Simulation summary

Crystal  Space group  Case  Theory  Remark  Result  experimental value
monoclinic ordered Ga0.75Al0.25N(010) surface  Cm, no. 8  thickness t = 6.4 Å  HSE06@PBE  -  theoretical direct band gap 3.191 eV  Ga0.75Al0.25N (alloy, P63mc): band gap 3.95 eV (film, 106 nm, 300 K, spectroscopic ellipsometry)
monoclinic Sn2Si4C5Ge  Pm, no. 6  neutral Li_{i}, 24-atom simulation cell, with respect to the elemental phases  PET-OMat-S (machine-learned potential)  -  defect formation enthalpy ΔHf -0.41 eV  -
orthorhombic MgCdZnO3  Imm2, no. 44  -  PBE  -  lattice parameter a 3.373 Å; b-axis length 3.384 Å; lattice parameter c 14.42 Å  -
tetragonal Sr2H2BrCl  P4mm, no. 99  -  PBE  -  ρ 3.809 g cm⁻³; mean nearest-neighbour distance 2.716 Å; mean bond length at the Br site for 9-fold coordination 3.278 Å; mean bond length at the Cl site for 9-fold coordination 3.205 Å  -
wurtzite gallium phosphide(10-10) surface  P63mc, no. 186  thickness t = 13.5 Å  PBE+D3(BJ)  doubtful: it includes the strain energy of another functional's geometry  surface energy γ 0.89 J/m²  GaP (F-43m): surface energy 2 J/m² (single crystal, (111) face, indentation bend fracture)
Al3InN4  P-43m  -  MACE-MPA-0 (machine-learned potential)  -  K0 186 GPa  -
W4Te3Se5  -  sheet  r²SCAN  doubtful  ionisation energy 4.90 eV  -
orthorhombic InAl2P2As(100) surface  Imm2, no. 44  thickness t = 8.0 Å  PBEsol  -  mean nearest-neighbour distance 2.389 Å; geometric slab thickness excluding atomic radii 6.728 Å; shortest interatomic distance d_min 2.325 Å  -
hexagonal MgAu2Al(10-10) surface  P63/mmc, no. 194  thickness t = 11.5 Å  r²SCAN+D3(BJ)-ATM  -  WF 4.17 eV  -
tetragonal TiVO4  I-4m2, no. 119  -  PBE  -  ΔEf -2.68 eV per atom  -
RuAl2  I4/mmm  neutral Al vacancy, 27-atom cell, Al-rich  r²SCAN  -  defect formation enthalpy ΔHf 2.90 eV  -
rhombohedral InGa4As4Sb  R3m, no. 160  -  PBEsol  -  minimum optical phonon frequency ω_min at the Γ point (imaginary modes negative) 34.50 1/cm  -
AlGaH6  Imma  Sn substituting for Al, 1 in 4  r²SCAN+D3(BJ)  -  theoretical widest band gap in the vicinity of the Fermi level 0.792 eV; theoretical occupied-unoccupied gap 0.000 eV  -
Pt3Pd2Ni3Si4  Pm  neutral Pd vacancy (12-fold site), 24-atom cell, from the pure elements  MACE-MPA-0 (machine-learned potential)  -  defect formation enthalpy ΔHf 1.30 eV  -
rhombohedral Cs2Rb2Au7Sn2  R3m, no. 160  -  PBEsol  -  mean density of states in a window of roughly ±0.4 eV centred on EF 0.259 states/eV per atom; mixing enthalpy with respect to R-3m Cs4Au7Sn2 and R-3m Rb4Au7Sn2 0.791 meV/atom  -
TiNiSi2  Pmn21  (100) surface, 5.7 Å film  PBE  -  surface energy γ 1.41 J/m²  -
tetragonal lithium tetraselenophosphate (Li3PSe4)  I-42m, no. 121  (100) surface, thickness t = 6.0 Å  RPBE+D3  doubtful: it includes the strain energy of another functional's geometry  surface energy γ 0.49 J/m²  -
orthorhombic CoPt2Cu(110) surface  Pmmm, no. 47  thickness t = 8.6 Å  PBEsol  -  WF 5.29 eV  -
orthorhombic ordered TiSi0.75Ge0.25  Pmmm, no. 47  Nb_{Ti} (site 1 of 2), dopant: Nb, 25%  PBEsol  -  mean density of states in a window of roughly ±0.4 eV centred on EF 0.598 states/eV per atom  -
MgZnSe2  Cm  -  PBEsol  -  lattice parameter a 15.10 Å; b-axis length 4.087 Å; lattice parameter c 7.111 Å; β (conventional cell) 117.8 degrees  -
monoclinic zirconia  P21/c, no. 14  -  HSE06@PBE  -  theoretical band-gap energy 5.57 eV  band gap 5.5 eV
phenacite-type germanium nitride  -  neutral V_{N} (site 2 of 2), cell size N_atoms = 28  BLYP+D3  doubtful: the moment doesn't fit the electron count, so bands are partly filled on this k-mesh  theoretical widest band gap in the vicinity of the Fermi level 1.456 eV; theoretical occupied-unoccupied gap 0.000 eV  -
rhombohedral dibarium nitride (Ba2N)  R-3m, no. 166  (10-11) surface, thickness t = 16.8 Å  PW91  -  mean density of states in a window of roughly ±0.2 eV centred on EF 0.589 states/eV per atom  -
In2AsSb  P3m1  -  PBE  -  lattice parameter a 4.511 Å; lattice parameter c 7.423 Å; ρ 5.412 g cm⁻³; mean nearest-neighbour distance 2.725 Å; shortest interatomic distance d_min 2.680 Å  -
hexagonal WCr2P3(11-20) surface  P-6m2, no. 187  thickness t = 6.2 Å  PBEsol  doubtful  surface energy γ 2.69 J/m²  -
GaAlNAs  P3m1  (11-20) surface, 7.2 Å film  PBEsol  -  EA 4.61 eV  -
monoclinic ordered Al1.5Ga0.5O3  Cm, no. 8  neutral V_{O} (site 2 of 6), 30-atom simulation cell, with respect to the elemental phases  r²SCAN  doubtful: it includes the strain energy of another functional's geometry  defect formation enthalpy ΔHf 6.44 eV  -
orthorhombic Zn4S2SeTe  Pmm2, no. 25  Cl_{S} (site 1 of 2), biaxial ε∥ = -3% on (010) ≡ {100}_tet, 12.5% Cl  PBEsol  -  lattice parameter a 3.861 Å; b-axis length 4.162 Å; lattice parameter c 10.79 Å; mean dopant–neighbour distance over the 4 closest atoms 2.562 Å; volume change per atom 2.031 %  -
tetragonal CuAgAl2S4  I-4, no. 82  -  PBE  -  direction-averaged hole mass mh (harmonic mean) 0.884 m_0; Hill-averaged shear modulus GH 27.27 GPa; Hill Young's modulus EH 72.61 GPa; ω_max(Γ) of the simulation cell 431.2 1/cm; mixing enthalpy with respect to I-42d CuAlS2 and I-42d AgAlS2 12.55 meV/atom; VRH Poisson's ratio 0.331  -
trigonal MgCdZn2S4  P3m1, no. 156  -  LDA  -  theoretical widest band gap in the vicinity of the Fermi level 1.450 eV; theoretical occupied-unoccupied gap 1.450 eV  -
tetragonal La4BiSb  I4mm, no. 107  Sn_{Sb}, sublattice concentration 1/5  r²SCAN  -  mean density of states in a window of roughly ±0.4 eV centred on EF 1.096 states/eV per atom  -
monoclinic SnGeSi10  Cm, no. 8  -  PBE  doubtful  average ε∞ 14.15; polarization-averaged long-wavelength refractive index 3.762  -